{"formula": "CuAlAsCl", "sg": "R3m", "xc": "PBE+D3", "volume per atom [Å³/atom]": 17.6}
{"formula": "tetragonal ordered BaZr0.5Ti0.5O3", "sg": "P4/mmm", "case": "ε_[110] = -1.2%, uniaxial", "xc": "MACE-MPA-0+D3(BJ) (machine-learned potential)", "volume per atom [Å³/atom]": 14.0}
{"formula": "orthorhombic LiNi3Cu3Sn", "sg": "Amm2", "case": "(100) in-plane biaxial strain of -1.6%", "xc": "SevenNet-0 (machine-learned potential)", "volume per atom [Å³/atom]": 12.3}
{"formula": "trigonal Ga2AlAs3", "sg": "P3m1", "xc": "GFN1-xTB (tight binding)", "volume per atom [Å³/atom]": 23.2}
{"formula": "monoclinic In4Al2P5Sb", "sg": "Cm", "xc": "PET-MAD-S 1.6 (machine-learned potential)", "volume per atom [Å³/atom]": 25.2}
{"formula": "barium monoferrite (BaFe2S4)", "sg": "I4/m", "xc": "DFT-PBE", "volume per atom [Å³/atom]": 22.4}
{"formula": "TiReS4", "sg": "P-6m2", "xc": "PBE+D3(BJ)", "volume per atom [Å³/atom]": 17.6}
{"formula": "trigonal Ga3P2As", "sg": "P3m1", "xc": "DFT-r2SCAN", "volume per atom [Å³/atom]": 21.3}
{"formula": "CdHgSeTe", "sg": "P3m1", "case": "-1% biaxial strain in the (0001) plane", "xc": "SevenNet-l3i5 (machine-learned potential)", "volume per atom [Å³/atom]": 33.2}
{"formula": "cubic Sc3GaB", "sg": "Pm-3m", "case": "6 GPa", "xc": "PET-OMat-S (machine-learned potential)", "volume per atom [Å³/atom]": 18.4}
{"formula": "hexagonal ZnTe", "sg": "P63mc", "xc": "RPBE", "volume per atom [Å³/atom]": 30.6, "measured": "ZnTe (F-43m): volume 28.08 Å³/atom (diffraction)"}
{"formula": "KNaTa2O6", "sg": "P4/mmm", "xc": "DFT-r2SCAN", "volume per atom [Å³/atom]": 12.5}
{"formula": "Ni", "sg": "Fm-3m", "xc": "DFT-r2SCAN", "volume per atom [Å³/atom]": 10.5, "measured": "volume 10.94 Å³/atom (293 K, diffraction)"}
{"formula": "beta-PbO2", "sg": "P42/mnm", "xc": "DFT-PBE", "volume per atom [Å³/atom]": 14.8, "measured": "volume 13.88 Å³/atom (diffraction)"}
{"formula": "hexagonal Be2TaVC2", "sg": "P-6m2", "case": "(10-10) in-plane biaxial strain of +0.75%", "xc": "DFT-PBEsol", "volume per atom [Å³/atom]": 8.6}
{"formula": "In2CTe", "sg": "R-3m", "xc": "PET-OMAD-S (machine-learned potential)", "volume per atom [Å³/atom]": 19.9}
{"formula": "cubic In", "sg": "Pm-3m", "xc": "revPBE+D3", "volume per atom [Å³/atom]": 29.2, "measured": "In (I4/mmm): volume 26.14 Å³/atom (diffraction)"}
{"formula": "Au2Pb", "sg": "Fd-3m", "xc": "DFT-r2SCAN", "volume per atom [Å³/atom]": 21.7, "measured": "volume 20.75 Å³/atom (diffraction)"}
{"formula": "trigonal YLuGaN3", "sg": "P3m1", "xc": "DFT (LDA)", "volume per atom [Å³/atom]": 11.9}
{"formula": "trigonal ordered ZnS0.5Se0.5", "sg": "P3m1", "xc": "DFT (LDA)", "volume per atom [Å³/atom]": 20.2}
{"formula": "monoclinic ordered Cd0.5Zn0.5O", "sg": "Cm", "xc": "MACE-MPA-0 (machine-learned potential)", "volume per atom [Å³/atom]": 14.5}
{"formula": "SrHfO3", "sg": "Cmcm", "xc": "DFT-PBEsol", "volume per atom [Å³/atom]": 13.4}
{"formula": "tetragonal Fe2Co3Ni3", "sg": "P-4m2", "case": "(001) in-plane biaxial strain of +1.5%", "xc": "MEAM (force field)", "volume per atom [Å³/atom]": 11.4}
{"formula": "monoclinic VPtTe4", "sg": "P2/m", "case": "4 GPa", "xc": "DFT-PBEsol", "volume per atom [Å³/atom]": 23.2}